Computed values

Compound & Symmetry & Method & Remark & Volume [Å³ per atom] & measured \\
\hline
RhGa3 & No. 136 & vdW-DF-cx & - & 17.3 & RhGa3 (Cmc21): volume 15.56 Å³/atom (diffraction) \\
Rh2O3 & R-3c & PBEsol & - & 10.4 & - \\
frohbergite (FeTe2) & - & LDA & - & 19.9 & volume 21.44 Å³/atom (diffraction) \\
CeCo3B2 & No. 191 & revTPSS & - & 10.7 & volume 11.23 Å³/atom (diffraction) \\
tetragonal SnO & - & PBE0 & - & 18.1 & volume 17.48 Å³/atom (diffraction) \\
C15 ScAl2 & No. 227 & BEEF-vdW & - & 18.0 & - \\
hexagonal MnPtGa & - & PBE+D3 & - & 14.5 & volume 15.08 Å³/atom (diffraction) \\
monoclinic B2S3 & No. 14 & PBE+D3 & - & 19.4 & volume 20.04 Å³/atom (diffraction) \\
ZrSnS3 & Pnma & vdW-DF-cx & - & 23.1 & volume 23.63 Å³/atom (295 K, diffraction) \\
PbO-type FeTe & - & r²SCAN+rVV10 & - & 25.1 & FeTe (P63/mmc): volume 17.67 Å³/atom (diffraction) \\
cubic TiBr4 & - & r2SCAN & - & 38.9 & volume 35.67 Å³/atom (diffraction) \\
γ′-Fe4N & No. 221 & MACE-MPA-0 (a learned potential that was trained on PBE), at its own relaxed structure and not DFT's & - & 10.8 & Fe4N (P-43m): volume 10.89 Å³/atom (diffraction) \\
Tb3Fe5O12 garnet & - & B3LYP & - & 12.2 & volume 12.02 Å³/atom (diffraction) \\
BiMn2O5 & Pbam & PBE+U & - & 12.2 & volume 11.59 Å³/atom (diffraction) \\
TmAu3 & No. 59 & BLYP & - & 21.2 & volume 18.83 Å³/atom (diffraction) \\
NaSc(SeO3)2 & No. 62 & r²SCAN0 & - & 14.1 & volume 14.24 Å³/atom (298 K, diffraction) \\
zircon-type ScPO4 & I41/amd & LDA & - & 10.1 & volume 10.50 Å³/atom (diffraction) \\
NaB3O5 & No. 14 & BLYP & - & 11.9 & volume 11.12 Å³/atom (diffraction) \\
ThMn12-type TiBe12 & - & r²SCAN0 & - & 8.5 & - \\
orthoferrite SmFeO3 & Pnma & revPBE+D3 & - & 11.7 & volume 11.64 Å³/atom (296 K, diffraction) \\
cubic perovskite TlMnCl3 & Pm-3m & HSE06 & - & 25.8 & - \\
lawrencite (FeCl2) & - & MS2 & - & 23.1 & volume 21.91 Å³/atom (diffraction) \\
M-type hexaferrite SrFe12O19 & - & revPBE+D3 & D3 may have made this false & 10.6 & volume 10.81 Å³/atom (293 K, diffraction) \\
Nb4AlC3 MAX phase & - & r²SCAN+rVV10 & - & 12.9 & - \\
orthorhombic Sb2Se3 & No. 62 & PET-OMat (a learned potential that was trained on PBE), at its own relaxed structure and not DFT's & - & 29.7 & volume 27.09 Å³/atom (diffraction) \\
rock salt AgF & No. 225 & PBE & - & 15.8 & volume 14.89 Å³/atom (diffraction) \\
half-Heusler HfPtSn & - & r²SCAN+D4 & - & 21.1 & volume 20.94 Å³/atom (diffraction) \\
TeCl4 & C2/c & LDA & - & 26.9 & volume 30.23 Å³/atom (diffraction) \\
K2Au2SnS4 & No. 2 & vdW-DF-cx & - & 26.6 & volume 26.85 Å³/atom (diffraction) \\
monoclinic HfO2 & P21/c & r²SCAN+rVV10 & - & 11.4 & volume 11.53 Å³/atom (diffraction) \\
Cu & No. 225 & revPBE & - & 12.3 & volume 11.81 Å³/atom (diffraction) \\
α-ThSi2-type LaSi2 & - & vdW-DF2 & - & 23.7 & - \\